Computed values

BeMg₃SeTe₃ (space group Amm2) was studied in MACE-MPA-0+D3(BJ) (machine-learned potential), where its incompressibility equals 54 GPa.
Within r2SCAN meta-GGA, BaPdGa₆ (space group P4/mmm) (+1% biaxial strain in the (001) plane) is found to have an average volume per atom of 20 Å^3/atom.
Within PET-MAD-S 1.6 (machine-learned potential), MgMoIr2 (space group P4/mmm) is found to have an average volume per atom of 15 Å^3/atom.
Ba2ZnO3 (space group P-3m1) was studied in GGA-PBEsol, where its mass density equals 6.559 g/cm³, its nearest-neighbor distance averaged over all atoms equals 2.494 Å, its unit cell dimension a equals 3.615 Å, its cell parameter along the c axis equals 8.683 Å and its ⟨dNN⟩ (Ba site, 6-fold coordination) equals 2.656 Å.
α-PbO2-type tin dioxide (-4.5% biaxial strain in the (100) plane, other dimensions held) was studied in SOGGA, where its orientationally averaged effective hole mass (harmonic average) equals 1.490 m_e, its optical transition energy (median) equals 9.471 eV, its strain energy per atom equals 64.65 meV/atom and its mean in-plane stress σ∥ (positive = tensile) equals -20.15 GPa.
AlCoSe₃ (space group Cmc2₁) (on the lattice of FeCoSe3) was studied in mBEEF, where its density of states within about 0.2 eV of the Fermi energy equals 0.151 states/eV per atom.
RhSn (space group Pnma) (+2.4% biaxial strain in the (100) plane) was studied in TM, where its density of states within about 0.2 eV of the Fermi energy equals 0.416 states/eV per atom.
Within rMS-RPBEl, HfMoZr2Si4 (space group Pmmm) is found to have a calculated electronic band gap of 0.0 eV.
Within optPBE-vdW, Nb₅Se₂ (space group I4/mmm) is found to have an average volume per atom of 20 Å^3/atom.
Within GGA-PBEsol, Ce2MnIr4As3 (space group P-4m2) (remark: not the ground state) is found to have a lowest Γ-point phonon frequency excluding acoustic modes (imaginary reported as negative) of 61.17 cm^-1.
Within vdW-DF-cx, Sn₂CdTe₃ (space group C2/c) (on the lattice of Sn2GeTe3) is found to have a density of states within about 0.4 eV of the Fermi energy of 0.186 states/eV per atom.
Within MACE-MPA-0 (machine-learned potential), silicon carbide (SiC) (space group P3m1) (+2% biaxial strain in the (11-20) plane) is found to have an average volume per atom of 11 Å^3/atom. Experiment gives unstrained SiC (R3m) a volume of 10.33 Å³/atom (diffraction).
Dy₂CuGa (space group P4/mmm) (-1.5% uniaxial strain along [001]) was studied in PBEsol+SOC (remark: not the ground state), where its net magnetization equals 2.3 μ_B/atom.
Within rev-vdW-DF2, Bi₄Sn₃O₁₂ (space group I4/mmm) (on the lattice of Bi4Ti3O12) is found to have a calculated direct gap Eg,dir of 2.333 eV.
Within GGA-PBEsol, Hf5WCo4 (space group P4/mmm) is found to have a net magnetization of 0.2 μ_B/atom.
Within DFT-LDA, ordered GaP₀.₇₅As₀.₂₅ (space group R3m) is found to have an orientationally averaged effective hole mass (harmonic average) of 0.184 m_e.
potassium tetratitanate (K₂Ti₄O₉) (space group C2/m) (at 8 GPa) was studied in DD-r2SCANH, where its calculated electronic band gap equals 5.9 eV. As measured, K2Ti4O9 (C2/m) at ambient pressure has a band gap of 3.54 eV (optical absorption edge).
Ca2Sb2O7 (space group P21) was studied in MACE-MPA-0 (machine-learned potential), where its formation enthalpy equals -2.2 eV/atom.
Within GW (G0W0@r2SCAN), BaCuBiS3 (space group P21/m) (+1.5% uniaxial strain along [010]) is found to have a calculated electronic band gap of 1.4 eV.
PbGe₈C₇ (space group P3m1) was studied in r2SCAN+rVV10, where its density of states within about 0.4 eV of the Fermi energy equals 0.200 states/eV per atom.
CaSbO₃ (space group C2/m) was studied in r2SCAN meta-GGA, where its calculated electronic band gap equals 1.5 eV.
HfW₂S₈ (space group P-3m1) was studied in PET-OMAD-S+D3(BJ) (machine-learned potential) (remark: doubtful: it relaxed to a cell whose proportions differ from the given one's by over 8%), where its average volume per atom equals 23 Å^3/atom.
Ta₃Pd (space group Cmmm) (at 8 GPa) was studied in GGA-PBEsol, where its density of states within about 0.2 eV of the Fermi energy equals 0.881 states/eV per atom and its avg. Fermi velocity vF equals 4.325 10⁵ m/s.
Sr5N2Se2 (space group C2/m) (+1.5% biaxial strain in the (001) plane) was studied in HSE06 hybrid DFT, where its distance from Se to its farthest first-shell neighbor equals 3.253 Å and its perpendicular strain ε⊥ along the (001) normal equals -1.029 %.